1. trigonal arsenous iodide [P-31m]: HSE06+D3(BJ) calculated band gap 2.5 eV; vs experiment: AsI3 (R-3): band gap 2.54 eV (single crystal, linear extrapolation to 0 K)
2. wurtzite aluminium arsenide, (10-10) face, 13.9 Å thick: HSE06@PBE calculated band gap 2.1 eV; vs experiment: bulk AlAs (F-43m): band gap 2.16 eV
3. tetragonal BeLiP [P4/nmm], (100) face, 5.4 Å thick: PBE+D3(BJ) calculated band gap 0.8 eV
4. magnesium monoxide, (001) face, 8.4 Å thick: r2SCAN calculated band gap 4.2 eV; vs experiment: bulk MgO (rock-salt, Fm-3m): band gap 7.8 eV (approximate)